lead metastannate (space group No. 12), pressure: 6 GPa by PBEsol → calculated band gap 1.85 eV [experimental value: PbSnO3 (Fd-3m) at ambient pressure: band gap = 2.8 eV (powder, UV-vis diffuse reflectance)]
As2SSe2 (space group No. 12) by vdW-DF-cx → calculated band gap 0.62 eV [experimental value: As2SSe2 (amorphous): optical gap = 1.62 eV (298 K, glass; edge at 15% transmission, 0.178 cm thick (absorption about 8 cm-1), optical transmission)]
zircon-type hafnium(IV) silicate, [001] axis strained uniaxially by +1% by GLLB-SC (remark: doubtful: the result may have an error that comes from the set-up or the analysis) → mean electron mass 1.98 electron masses
wurtzite AlAs (space group P63mc), +1% uniaxial strain along [0001] by PBEsol → static permittivity 11.6 [experimental value: unstrained AlAs (F-43m): static permittivity = 10.06 (300 K, derived from the measured refractive index)]
Ba3IrO6 (space group No. 12), biaxially strained by -2.4% in the (010) plane by HSE06 → calculated band gap 1.63 eV
TiPd2NiGe2 (space group No. 115) by LDA → density of states within about 0.2 eV of the Fermi level 1.109 states/eV per atom
NiSi2P3 (space group No. 44), [001] axis strained uniaxially by -3% by r2SCAN → density of states within about 0.2 eV of the Fermi level 0.258 states/eV per atom, energy relative to the unstrained cell 6.293 meV/atom, uniaxial stress, positive in tension -3.588 GPa
TiAg (space group No. 123) by rev-vdW-DF2 → elastic Debye temperature 286.6 K
Rh2ZnPtBi8 (space group No. 139) by LDA → density of states within about 0.4 eV of the Fermi level 0.366 states/eV per atom
In3B2Sb5 (space group I-4m2) by r2SCAN → density 5.861 g/cm³, mean distance to the nearest neighbour 2.591 Å, lattice constant a 4.209 Å, lattice constant c 31.18 Å, mean distance from the In site to its 4 nearest neighbours 2.770 Å
AuBiTe (space group C2/c) by HSE06 → calculated band gap 0.47 eV
C20H12N4S4 (space group C2/c) by r²SCAN+D3(BJ) → energy of formation 0.01 eV per atom
FeWSe4 (space group No. 13) by PET-OMat-S (machine-learned potential) → shear modulus (Hill average) 62.25 GPa, Young's modulus (Hill average) 152.3 GPa, Poisson's ratio (Hill average) 0.224, longitudinal speed of sound in a polycrystal 4.615 km/s, transverse speed of sound in a polycrystal 2.754 km/s, elastic Debye temperature 341.7 K
Y6ScInN8 (space group No. 12), biaxially strained by +2% in the (001) plane by PBEsol → volume 14.1 Å³ per atom
TiWO5 (space group No. 26), [100] axis strained uniaxially by +1.5% by PBEsol → volume 16.0 Å³ per atom
Mn3Ni (space group No. 223) by PBEsol → density 8.979 g/cm³, mean distance to the nearest neighbour 2.242 Å, lattice constant a 4.356 Å, mean distance from the Mn site to its 14 nearest neighbours 2.531 Å